First-principles data

Formula	Symmetry	Functional	Result	expt.
SrAl2S4	I422	MACE-MPA-0+D3(BJ) (machine-learned potential)	arithmetic mean of the Voigt and Reuss shear moduli 27.13 GPa; isotropic Young's modulus in the Voigt–Reuss–Hill (VRH) scheme 67.64 GPa; elastic stiffness coefficient c11 64.79 GPa; elastic stiffness coefficient c12 32.29 GPa; elastic stiffness coefficient c13 24.69 GPa; elastic stiffness coefficient c33 115.5 GPa	-
Al3SnCu2	Fmm2, no. 42	PET-OMat-S (machine-learned potential)	arithmetic mean of the Voigt and Reuss shear moduli 27.35 GPa; isotropic Young's modulus in the Voigt–Reuss–Hill (VRH) scheme 73.36 GPa; highest Gamma-point phonon wavenumber of the calculated cell 260.5 cm^-1; mixing energy relative to Al2Cu and Sn2Cu in the I4/mcm structure 64.79 meV/atom; Voigt-Reuss-Hill Poisson ratio ν_VRH 0.341; polycrystalline P-wave velocity 4.539 km s⁻¹	-
RhCuAl4	P3m1	PET-OMAD-S (machine-learned potential)	arithmetic mean of the Voigt and Reuss shear moduli 31.40 GPa; isotropic Young's modulus in the Voigt–Reuss–Hill (VRH) scheme 85.34 GPa; elastic stiffness coefficient c11 165.8 GPa; elastic stiffness coefficient c12 60.77 GPa; elastic stiffness coefficient c13 75.03 GPa; elastic stiffness coefficient c33 153.9 GPa	-
K2MgGeSe2S2	C2, no. 5	DFT (PBEsol)	arithmetic mean of the Voigt and Reuss shear moduli 14.25 GPa; isotropic Young's modulus in the Voigt–Reuss–Hill (VRH) scheme 36.03 GPa; highest Gamma-point phonon wavenumber of the calculated cell 371.6 cm^-1; mixing energy relative to K2MgGeSe4 and K2MgGeS4 in the I-42m structure 4.958 meV/atom; Voigt-Reuss-Hill Poisson ratio ν_VRH 0.264; polycrystalline P-wave velocity 3.654 km s⁻¹	-
Ag2HgSiSeTe3	Cm	PET-OMat-S (machine-learned potential)	arithmetic mean of the Voigt and Reuss shear moduli 7.58 GPa; isotropic Young's modulus in the Voigt–Reuss–Hill (VRH) scheme 20.89 GPa; Voigt-Reuss-Hill Poisson ratio ν_VRH 0.378; polycrystalline P-wave velocity 2.524 km s⁻¹; v_t (polycrystal) 1.117 km s⁻¹; elastic Debye temperature θ_D 119.5 K	-
Y2Mn4SnSi3	Amm2, no. 38	SevenNet-l3i5 (machine-learned potential)	arithmetic mean of the Voigt and Reuss shear moduli 51.22 GPa; isotropic Young's modulus in the Voigt–Reuss–Hill (VRH) scheme 132.7 GPa; highest Gamma-point phonon wavenumber of the calculated cell 354.9 cm^-1; mixing energy relative to YMn2Si2 and YMn2Sn2 in the I4/mmm structure 21.97 meV/atom; Voigt-Reuss-Hill Poisson ratio ν_VRH 0.295; polycrystalline P-wave velocity 5.448 km s⁻¹	-
tellurium	P3_121, no. 152	PET-OMAD-S (machine-learned potential)	arithmetic mean of the Voigt and Reuss shear moduli 26.37 GPa; isotropic Young's modulus in the Voigt–Reuss–Hill (VRH) scheme 62.60 GPa; elastic stiffness coefficient c11 50.37 GPa; elastic stiffness coefficient c12 11.01 GPa; elastic stiffness coefficient c13 28.44 GPa; elastic stiffness coefficient c33 87.61 GPa	shear modulus = 16 GPa (trigonal), Young's modulus = 41 GPa, C11 = 34.4 GPa (trigonal, single crystal, 298 K), C12 = 8.6 GPa (trigonal, single crystal, constant electric field), C13 = 25.7 GPa (single crystal), C33 = 72.2 GPa (trigonal, single crystal)
InAl2P2Bi	Cm, no. 8	PET-OMAD-S (machine-learned potential)	arithmetic mean of the Voigt and Reuss shear moduli 28.80 GPa; isotropic Young's modulus in the Voigt–Reuss–Hill (VRH) scheme 74.51 GPa; Voigt-Reuss-Hill Poisson ratio ν_VRH 0.294; polycrystalline P-wave velocity 4.519 km s⁻¹; v_t (polycrystal) 2.442 km s⁻¹; elastic Debye temperature θ_D 276.8 K	-
In5NP4	Imm2, no. 44	PET-MAD-S 1.6 (machine-learned potential)	arithmetic mean of the Voigt and Reuss shear moduli 34.42 GPa; isotropic Young's modulus in the Voigt–Reuss–Hill (VRH) scheme 89.32 GPa; Voigt-Reuss-Hill Poisson ratio ν_VRH 0.297; H_V (empirical estimate) 5.197 GPa; polycrystalline P-wave velocity 4.852 km s⁻¹; v_t (polycrystal) 2.605 km s⁻¹	-
LaZnSbN	R3m	MACE-MPA-0 (machine-learned potential)	arithmetic mean of the Voigt and Reuss shear moduli 16.07 GPa; isotropic Young's modulus in the Voigt–Reuss–Hill (VRH) scheme 44.14 GPa; elastic stiffness coefficient c11 76.31 GPa; elastic stiffness coefficient c12 56.54 GPa; elastic stiffness coefficient c13 43.21 GPa; elastic stiffness coefficient c33 85.38 GPa	-
Zr4Ti4SiGe3	I4mm, no. 107	PET-OMAD-S (machine-learned potential)	arithmetic mean of the Voigt and Reuss shear moduli 53.21 GPa; isotropic Young's modulus in the Voigt–Reuss–Hill (VRH) scheme 138.9 GPa; highest Gamma-point phonon wavenumber of the calculated cell 333.7 cm^-1; mixing energy relative to ZrTiSi and ZrTiGe in the P4/nmm structure -0.043 meV/atom; Voigt-Reuss-Hill Poisson ratio ν_VRH 0.305; polycrystalline P-wave velocity 5.478 km s⁻¹	-
ordered Ga0.625In0.375P	P3m1, no. 156	GFN1-xTB (tight binding)	arithmetic mean of the Voigt and Reuss shear moduli 33.80 GPa; isotropic Young's modulus in the Voigt–Reuss–Hill (VRH) scheme 87.55 GPa; elastic stiffness coefficient c11 116.6 GPa; elastic stiffness coefficient c12 48.25 GPa; elastic stiffness coefficient c13 40.33 GPa; elastic stiffness coefficient c33 152.2 GPa	-
CuHgGaTe3	Cm, no. 8	DFT (PBEsol)	arithmetic mean of the Voigt and Reuss shear moduli 20.80 GPa; isotropic Young's modulus in the Voigt–Reuss–Hill (VRH) scheme 54.87 GPa; Voigt-Reuss-Hill Poisson ratio ν_VRH 0.319; polycrystalline P-wave velocity 3.389 km s⁻¹; v_t (polycrystal) 1.748 km s⁻¹; elastic Debye temperature θ_D 189.4 K	-
CsMgZn3P3	Pmm2, no. 25	MACE-MPA-0 (machine-learned potential)	arithmetic mean of the Voigt and Reuss shear moduli 17.75 GPa; isotropic Young's modulus in the Voigt–Reuss–Hill (VRH) scheme 44.77 GPa; Voigt-Reuss-Hill Poisson ratio ν_VRH 0.261; polycrystalline P-wave velocity 3.683 km s⁻¹; v_t (polycrystal) 2.093 km s⁻¹; elastic Debye temperature θ_D 244.1 K	-
Sr5ZnO6	C2/m	DFT (PBEsol)	arithmetic mean of the Voigt and Reuss shear moduli 47.17 GPa; isotropic Young's modulus in the Voigt–Reuss–Hill (VRH) scheme 119.4 GPa; Voigt-Reuss-Hill Poisson ratio ν_VRH 0.266; polycrystalline P-wave velocity 5.296 km s⁻¹; v_t (polycrystal) 2.992 km s⁻¹	-
Hg2Zn3CdSe6	P1, no. 1	DFT (PBEsol)	arithmetic mean of the Voigt and Reuss shear moduli 20.50 GPa; isotropic Young's modulus in the Voigt–Reuss–Hill (VRH) scheme 54.96 GPa; highest Gamma-point phonon wavenumber of the calculated cell 217.6 cm^-1; mixing energy relative to HgZn2Se3 and HgCd2Se3 in the Cc structure 4.765 meV/atom; Voigt-Reuss-Hill Poisson ratio ν_VRH 0.341; polycrystalline P-wave velocity 3.617 km s⁻¹	-
In3GaSbAs3	Amm2	SOGGA11	arithmetic mean of the Voigt and Reuss shear moduli 18.90 GPa; isotropic Young's modulus in the Voigt–Reuss–Hill (VRH) scheme 50.85 GPa; Voigt-Reuss-Hill Poisson ratio ν_VRH 0.345; H_V (empirical estimate) 2.854 GPa; polycrystalline P-wave velocity 3.829 km s⁻¹; v_t (polycrystal) 1.861 km s⁻¹	-
AlGa4P4Sb	R3m, no. 160	PET-MAD-S 1.6 (machine-learned potential)	arithmetic mean of the Voigt and Reuss shear moduli 42.39 GPa; isotropic Young's modulus in the Voigt–Reuss–Hill (VRH) scheme 106.2 GPa; elastic stiffness coefficient c11 132.1 GPa; elastic stiffness coefficient c12 43.40 GPa; elastic stiffness coefficient c13 34.78 GPa; elastic stiffness coefficient c33 152.3 GPa	-
Au4Se4BrCl3	P1, no. 1	PET-OMAD-S+D3(BJ) (machine-learned potential)	arithmetic mean of the Voigt and Reuss shear moduli 10.07 GPa; isotropic Young's modulus in the Voigt–Reuss–Hill (VRH) scheme 26.90 GPa; highest Gamma-point phonon wavenumber of the calculated cell 340.4 cm^-1; mixing energy relative to AuSeCl and AuSeBr in the P-1 structure 0.924 meV/atom; Voigt-Reuss-Hill Poisson ratio ν_VRH 0.336; polycrystalline P-wave velocity 2.352 km s⁻¹	-
Ba2ScAsO6	Fm-3m, no. 225	DFT (PBEsol)	arithmetic mean of the Voigt and Reuss shear moduli 104.2 GPa; isotropic Young's modulus in the Voigt–Reuss–Hill (VRH) scheme 256.7 GPa; elastic stiffness coefficient c11 278.8 GPa; elastic stiffness coefficient c12 100.2 GPa; elastic stiffness coefficient c44 115.5 GPa; Voigt-Reuss-Hill Poisson ratio ν_VRH 0.232	-
K2SCl6	C2/m	PET-MAD-S 1.6 (machine-learned potential)	arithmetic mean of the Voigt and Reuss shear moduli 10.97 GPa; isotropic Young's modulus in the Voigt–Reuss–Hill (VRH) scheme 27.16 GPa; Voigt-Reuss-Hill Poisson ratio ν_VRH 0.238; polycrystalline P-wave velocity 3.697 km s⁻¹; v_t (polycrystal) 2.167 km s⁻¹; elastic Debye temperature θ_D 243.0 K	-
Li2BaGeO4	I-42m, no. 121	rigid-ion Morse (force field)	arithmetic mean of the Voigt and Reuss shear moduli 32.16 GPa; isotropic Young's modulus in the Voigt–Reuss–Hill (VRH) scheme 84.55 GPa; elastic stiffness coefficient c11 129.2 GPa; elastic stiffness coefficient c12 75.52 GPa; elastic stiffness coefficient c13 42.42 GPa; elastic stiffness coefficient c33 114.0 GPa	-
TiZr4Zn3	P4/mmm, no. 123	PET-OMat-S (machine-learned potential)	arithmetic mean of the Voigt and Reuss shear moduli 32.84 GPa; isotropic Young's modulus in the Voigt–Reuss–Hill (VRH) scheme 88.41 GPa; elastic stiffness coefficient c11 122.6 GPa; elastic stiffness coefficient c12 76.68 GPa; elastic stiffness coefficient c13 88.40 GPa; elastic stiffness coefficient c33 110.4 GPa	-
NbIrCuAl	F-43m	DFT (r2SCAN)	arithmetic mean of the Voigt and Reuss shear moduli 39.05 GPa; isotropic Young's modulus in the Voigt–Reuss–Hill (VRH) scheme 110.5 GPa; elastic stiffness coefficient c11 227.2 GPa; elastic stiffness coefficient c12 207.6 GPa; elastic stiffness coefficient c44 88.67 GPa; Voigt-Reuss-Hill Poisson ratio ν_VRH 0.414	-